First-principles data

compound, space group, system, method, remark, result, observed
pyrochlore Gd2Ru2O7, -, -, PBEsol+DMFT at 600 K, -, magnetic-ion share of the DMFT DOS at the gap edge where that share is smaller (0 if gapless or if a wide band sets the gap) 0.00 %, -
Y2Ru, "I4/mcm, tetragonal", -, r²SCAN, -, volume 24.4 A^3/atom, -
FeAl6Si2, "P-62m, hexagonal", -, r²SCAN, -, volume 15.2 A^3/atom, -
MgHfO3, R3c, -, r²SCAN, -, density 7.33 g cm⁻³; energy above the convex hull of competing phases 32 meV atom⁻¹; cohesion energy 6.76 eV per atom, -
Cu6I5Br(10-11) surface, "P3m1, trigonal", -, r²SCAN+rVV10, perhaps lowered by a distortion, specific surface energy 0.20 J/m2, -
Gd2CuO4, "I4/mmm, tetragonal", -, r²SCAN+U, -, ΔE_f -2.95 eV per atom, -
C3O6N8, "P21212, orthorhombic", -, r²SCAN+D4, -, density 1.95 g cm⁻³; energy above the convex hull of competing phases 931 meV atom⁻¹, -
tetragonal PtO(101) surface, -, -, r²SCAN+rVV10, -, E_vac − E_F 5.62 eV, -
Li2NbH6, "P-62m, hexagonal", -, r²SCAN, -, G-modulus 37 GPa; modulus of elasticity in tension 91 GPa, -
RuIrO4, Cmmm, -, r²SCAN, -, maximum atomic magnetic moment μ_max 0.50 μB; magnetic polarization J 0.00 T; magnitude of the spin polarization at the Fermi level 0.00 %; magnetic energy difference ΔE = E_other − E_FM (lowest-energy other order) -16 meV per magnetic atom, -
L12 FeNi3(221) surface, "Pm-3m, cubic", -, r²SCAN, -, specific surface energy 2.52 J/m2, -
MgCN2, R-3m, -, r²SCAN+rVV10, -, density 2.48 g cm⁻³; energy above the convex hull of competing phases -324 meV atom⁻¹; cohesion energy 5.57 eV per atom, -
Ni4TiGeO8, "F-43m, cubic", -, HSE, -, volume 10.1 A^3/atom, -
V2Si4O11, P-1, -, HSE, -, total magnetic moment per atom 0.24 Bohr magnetons per atom, -
MgNiAs2O6, "P1, triclinic", "double counting: following, bands: r2scan, kelvin: 600", r²SCAN+DMFT at 600 K, -, DMFT fractional weight of one magnetic ion species in the states at the poorer gap edge 15 %, -
LiGaSe2, "Pna21, orthorhombic", -, r²SCAN, -, calculated band gap 2.73 eV, "band gap 3.3 eV (powder, diffuse reflectance)"
Ca3YNi8, "R3m, rhombohedral", -, r²SCAN, -, K_0 107 GPa, -
GdNi7O12(301) surface, "Im-3, cubic", -, r²SCAN, -, specific surface energy 1.78 J/m2, -
Sr2CuTeO6, "I4/m, tetragonal", -, G₀W₀@HSE06, -, minimum spin-conserving direct band gap (HSE06+G0W0) 4.70 eV; spin splitting of the conduction band edge (HSE06+G0W0) 0.00 eV; G0W0 quasiparticle band gap with an HSE06 starting point 4.64 eV; energy separation between spin-up and spin-down valence band maxima from one-shot GW on HSE06 0.00 eV, -
anti-CdI2-type Ti2O, -, -, r²SCAN, -, volume 12.1 A^3/atom, -
AcPt4Hg(100) surface, "F-43m, cubic", -, r²SCAN, -, specific surface energy 1.35 J/m2, -
C15H8O2NF3, Cc, -, "G₀W₀@r²SCAN, before the exciton", -, calculated G₀W₀ quasiparticle gap (excitonic effects neglected) 5.54 eV, -
Sc4Cr2O9, P-3c1, -, r²SCAN+U, -, K_0 198 GPa, -
C6F8(10-1) surface, "P21/c, monoclinic", -, r²SCAN+D4, -, specific surface energy 0.07 J/m2, -
Sr4V4O11, "C2/c, monoclinic", -, HSE, -, ΔE_f -2.85 eV per atom, -
FeRh2Cd, Fm-3m, -, r²SCAN, -, maximum atomic magnetic moment μ_max 3.45 μB; magnetic polarization J 0.90 T; magnitude of the spin polarization at the Fermi level 43 %; magnetic energy difference ΔE = E_other − E_FM (lowest-energy other order) 227 meV per magnetic atom, -
ErFeF6, "Fm-3m, cubic", -, "PET-OMat corrected by r²SCAN, by heating in classical dynamics", -, temperature of the first symmetry change of the time-averaged structure in molecular dynamics with a DFT-corrected potential 225 K, -
chalcopyrite ZnSiAs2, -, -, DD-r²SCANH with spin-orbit coupling, -, excess of the smallest direct bandgap over the fundamental bandgap at the DD-r2SCANH level 0.00 eV, -
Mn7GeN2, P4/mmm, -, r²SCAN, -, calculated band gap 0.00 eV, -
K2GeOS2, "P-1, triclinic", -, r²SCAN, -, density 2.49 g cm⁻³; cohesion energy 3.80 eV per atom, -
K2Cu(CO3)2, "Fdd2, orthorhombic", -, r²SCAN+U, -, total magnetic moment per atom 0.09 Bohr magnetons per atom, -
half-Heusler MgCuSb, -, -, r²SCAN, -, ΔE_f -0.34 eV per atom, -